Compound & Space group & Case & Method & Remark & Result & observed \\
\hline
CsRbP$_{2}$F$_{8}$ & C2, no. 5 & on the lattice of CsRbAs2F8 & HSE06+BSE & - & E$_{b}$^exc of the direct-exciton ground state 2.175 eV; energy of the first bright exciton 4.067 eV; refractive index n at 589 nm with electron-hole interaction 1.568 & - \\
TiMoS$_{4}$ & R3m, no. 160 & - & LDA & - & lowest zone-centre optic mode frequency (negative when imaginary) 39.69 1/cm & - \\
Hf$_{2}$NbRh$_{6}$Zn$_{3}$ & Immm, no. 71 & -2.25% uniaxial strain along [010] & MACE-MPA-0 (machine-learned potential) & - & volume 15.2 A^3/atom & - \\
Ti$_{2}$CuGe & P4/mmm, no. 123 & -1% biaxial strain in the (001) plane & PBEsol & without LO-TO splitting & highest Γ-point phonon frequency 332 1/cm & - \\
MgNbGa2 & P4/mmm & - & r2SCAN & - & volume 16.4 A^3/atom & - \\
PbTiTeO$_{6}$ & P312, no. 149 & - & mBJ & - & calculated band-gap energy 2.63 eV & - \\
SrSiN2 & I-42d & - & PBEsol & - & ε(0) 14.9 & - \\
Ni2AuAg & Fm-3m & - & LDA & - & lowest zone-centre optic mode frequency (negative when imaginary) 145.0 1/cm & - \\
TaNb$_{2}$Ru & F$\bar{4}$3m, no. 216 & on the lattice of TaV2Ru & r2SCAN & - & calculated band-gap energy 0.00 eV & - \\
Sn2Pb3Se6 & C2 & on the lattice of Sn2Ge3Se6 & rVV10 & - & density of electronic states g(E) within roughly 0.4 eV on either side of the Fermi level 0.339 states/eV per atom & - \\
Sn$_{2}$Ge$_{9}$Si & P3m1, no. 156 & - & GFN1-xTB (tight binding) & - & volume 25.3 A^3/atom & - \\
Nb$_{3}$W$_{2}$Al & P4/mmm, no. 123 & - & WC & - & density of electronic states g(E) within roughly 0.2 eV on either side of the Fermi level 0.595 states/eV per atom & - \\
SnWS$_{4}$ & R3m, no. 160 & - & optB88-vdW & - & formation energy from the elements -0.63 eV atom⁻¹ & - \\
defect chalcopyrite CdAl$_{2}$Te$_{4}$ & - & - & PBEsol & without LO-TO splitting & highest Γ-point phonon frequency 326 1/cm & - \\
Ga$_{3}$N$_{2}$P & I$\bar{4}$m2, no. 119 & - & N12 & - & formation energy from the elements -0.26 eV atom⁻¹ & - \\
RuCuP & F$\bar{4}$3m, no. 216 & - & SOGGA & - & density of electronic states g(E) within roughly 0.2 eV on either side of the Fermi level 0.466 states/eV per atom; ⟨v$_{F}$⟩ 6.313 10⁵ m/s; G$_{H}$ 71.82 GPa; Young's modulus (Voigt–Reuss–Hill average) 194.3 GPa; elastic stiffness c11 316.7 GPa; elastic stiffness c12 172.4 GPa & - \\
La$_{2}$SrIn & P4/mmm, no. 123 & - & mBEEF & doubtful: it relaxed to a cell whose proportions differ from the given one's by over 8% & formation energy from the elements -0.22 eV atom⁻¹ & - \\
Ca3ZnO4 & Cmmm & - & MACE-MPA-0 (machine-learned potential) & - & volume 13.1 A^3/atom & - \\
Ti$_{2}$CuAl & Pmmm, no. 47 & - & RPA@r²SCAN & - & formation energy from the elements -0.21 eV atom⁻¹ & - \\
CuYIn & P63/mmc & - & PET-OMAD-S (machine-learned potential) & without LO-TO splitting & highest Γ-point phonon frequency 190 1/cm & - \\
BeCdHg$_{2}$Te$_{4}$ & I$\bar{4}$, no. 82 & - & PBEsol & - & longitudinal wave speed c$_{L}$ in a polycrystal 3.170 km/s; S-wave velocity of the polycrystalline material 1.619 km/s; Debye temperature derived from elastic moduli 172.5 K & - \\
LiLaTe$_{2}$ & R$\bar{3}$m, no. 166 & - & LDA & - & formation energy from the elements -1.35 eV atom⁻¹ & - \\
CaAgPO4 & I-4 & - & vdW-DF-cx & - & conduction-band effective mass 0.55 m_0 & - \\
Ca$_{2}$Bi$_{2}$O$_{7}$ & P$\bar{1}$, no. 2 & - & r2SCAN & without LO-TO splitting & highest Γ-point phonon frequency 682 1/cm & - \\
Ba$_{2}$HgO$_{2}$Br$_{2}$ & C2/m, no. 12 & +1.2% uniaxial strain along [001] & HSE06 & - & calculated smallest direct gap 5.127 eV & - \\
B27 titanium monosilicide & - & - & SevenNet-l3i5 (machine-learned potential) & without LO-TO splitting & highest Γ-point phonon frequency 438 1/cm & - \\
Sr4TeS3 & Pm-3m & - & PET-OMat-S+D3(BJ) (machine-learned potential) & - & directionally averaged lattice thermal conductivity κ$_{L}$ at 300 K 5.009 W/(m·K); Tr(κ$_{L}$)/3 at 300 K with zero isotopic mass variance 5.061 W/(m·K) & - \\
Rb$_{2}$VCl$_{3}$F & Immm, no. 71 & +0.8% uniaxial strain along [001] & HSE06 & not the ground state & magnetic moment per atom 0.43 μB/atom & - \\
ZrCu$_{2}$Sn & Fm$\bar{3}$m, no. 225 & - & r2SCAN & - & density of electronic states g(E) within roughly 0.2 eV on either side of the Fermi level 0.396 states/eV per atom; ⟨v$_{F}$⟩ 5.173 10⁵ m/s & - \\
NiAs-type IrSn & P6$_{3}$/mmc, no. 194 & +1.5% biaxial strain in the (11-20) plane & r2SCAN & - & volume 19.6 A^3/atom & unstrained IrSn (P63/mmc): volume 19.05 Å³/atom (diffraction) \\
Ir$_{2}$ZnAl & P4/mmm, no. 123 & - & r2SCAN & - & density of electronic states g(E) within roughly 0.2 eV on either side of the Fermi level 0.198 states/eV per atom; Drude ħω_p (rms average over x, y and z) 6.871 eV; ω$_{p}$ (basal plane) 7.077 eV; intraband plasma frequency ω$_{p}$ (E ∥ c) 6.441 eV; directionally averaged resistivity–mean free path product 11.19 10⁻¹⁶ Ω m²; in-plane ρλ product 10.58 10⁻¹⁶ Ω m² & - \\
C54 TiSi2 & Fddd & -1% biaxial strain in the (010) plane & MACE-MPA-0 (machine-learned potential) & - & elastic strain energy 3.521 meV/atom; average in-plane normal stress (+ tensile, − compressive) -4.127 GPa & - \\